Simulation summary

crystal; space group; theory; remark; atomic volume [Å3/atom]; observed
Ti2NbCo4Al5; Pm; r2SCAN; -; 13.5; -
LiPd2Sn; Fm-3m; PBE; -; 16.0; volume = 15.36 Å³/atom (diffraction)
zinc-blende niobium(III) nitride; -; MACE-MPA-0 (machine-learned potential); -; 13.0; NbN (Fm-3m): volume = 10.50 Å³/atom (diffraction)
GeSi₅; Imm2, no. 44; PET-MAD-S 1.6 (machine-learned potential); -; 20.6; -
vacancy-ordered double perovskite caesium hexachloroplumbate(IV); -; PBE; -; 35.3; volume = 31.38 Å³/atom (diffraction)
A15 niobium stannide; -; PBE; -; 18.7; volume = 18.64 Å³/atom (diffraction)
ZrTiN₂; P-6m2, no. 187; PET-MAD-S 1.6 (machine-learned potential); -; 10.8; -
Ge₂P₂Te; P-3m1, no. 164; PBE+D3(BJ); -; 22.6; -
CuRu; P4/mmm, no. 123; PET-OMat-S (machine-learned potential); -; 13.0; -
BaMgC2O6; R-3m; SevenNet-l3i5 (machine-learned potential); -; 12.7; volume = 12.21 Å³/atom (diffraction)
TiNbB2; Pmn21; PBE; -; 11.1; -
LiAgTa₂O₆; R32, no. 155; PBE; -; 11.7; -
NbCoSn half-Heusler; -; SevenNet-0+D3(BJ) (machine-learned potential); -; 17.3; volume = 17.53 Å³/atom (diffraction)
L10 CoNi; P4/mmm, no. 123; PET-OMat-S (machine-learned potential); -; 10.8; -
WGeSi; C2/m, no. 12; PET-OMAD-S (machine-learned potential); -; 14.1; -
epsilon-dititanium nitride; -; PBE; -; 12.4; volume = 12.37 Å³/atom (diffraction)
Ca3Pb; Pm-3m; PET-OMAD-S (machine-learned potential); -; 31.2; -
BaSrZrTiO6; Pmm2; vdW-DF-C09; -; 13.4; -
Ga2PN; P-4m2; PBEsol; -; 15.4; -
C11b Cr2Al; I4/mmm; PBE; -; 12.6; -
HfZr₂N₃; Pmmn, no. 59; MACE-MPA-0 (machine-learned potential); -; 12.0; -
rock-salt lead monoselenide; -; rVV10+SOC; -; 30.2; volume = 28.45 Å³/atom (120 K, diffraction)
Janus PtSSe; -; optB88-vdW; doubtful: it relaxed to a cell whose proportions differ from the given one's by over 8%; 20.5; -
cubic platinum dibismuthide; -; PBEsol; -; 25.2; volume = 25.08 Å³/atom (diffraction)